{"formula": "Na2PdC2", "sg": "P-3m1", "xc": "GLLB-SC", "calculated Eg [eV]": 2.26, "observed": "smallest direct gap = 2.09 eV (powder, diffuse reflectance)"}
{"formula": "NiAl₅", "sg": "C2/m, monoclinic", "case": "+3% biaxial strain in the (001) plane", "xc": "r2SCAN", "mean atomic volume [A^3/atom]": 15.0}
{"formula": "Mg₄SnSiO₈", "sg": "F4̄3m, cubic", "xc": "PBEsol", "formation energy per atom [eV/atom]": -2.59}
{"formula": "Sc2AlN3", "sg": "I4/mmm", "xc": "PBE", "remark": "without LO-TO splitting", "highest phonon wavenumber at q = 0 (without LO–TO splitting) [1/cm]": 699}
{"formula": "WMoSe₄", "case": "two-dimensional (2D) nanosheet, +0.75% uniaxial strain in its plane, at right angles to a shortest lattice vector", "xc": "PBE", "cell length a [Å]": 3.314, "b lattice parameter [Å]": 5.793, "average nearest-neighbor distance [Å]": 2.544, "thickness t measured between outermost atomic centres [Å]": 3.342, "minimum first-shell distance around W [Å]": 2.546, "longest W–neighbour distance in the first coordination sphere [Å]": 2.546}
{"formula": "SnS₂", "case": "two-dimensional (2D) nanosheet, +4% uniaxial strain along a shortest lattice vector", "xc": "r²SCAN+D3(BJ)", "calculated Eg [eV]": 1.71}
{"formula": "Mn₂FeAs₃", "sg": "Pm, monoclinic", "xc": "PBE", "cell length a [Å]": 5.387, "b lattice parameter [Å]": 3.468, "c-axis length [Å]": 18.02, "conventional-cell β [degrees]": 90.20}
{"formula": "SbBiCl₄I₄", "sg": "Pmmm, orthorhombic", "xc": "r²SCAN+rVV10", "calculated Eg [eV]": 0.00}
{"formula": "calcite-type GaBO₃", "sg": "R3̄c, rhombohedral", "case": "-2.4% biaxial strain in the (0001) plane", "xc": "r2SCAN", "strain perpendicular to the (0001) plane [%]": 1.954}
{"formula": "SrAl2ZrO6", "sg": "P4/mmm", "xc": "PBEsol", "hole conductivity effective mass (directional harmonic mean) [m0]": 0.771}
{"formula": "Cs₂HgCl₄", "sg": "P2₁, monoclinic", "case": "+1.6% biaxial strain in the (010) plane", "xc": "PBEsol", "average electron effective mass [m0]": 0.65}
{"formula": "PtAl₄", "sg": "C2/m, monoclinic", "case": "at 10 GPa", "xc": "LDA", "cell length a [Å]": 8.713, "b lattice parameter [Å]": 2.820, "c-axis length [Å]": 6.478, "mass per unit volume [g/cm³]": 7.203, "average nearest-neighbor distance [Å]": 2.597}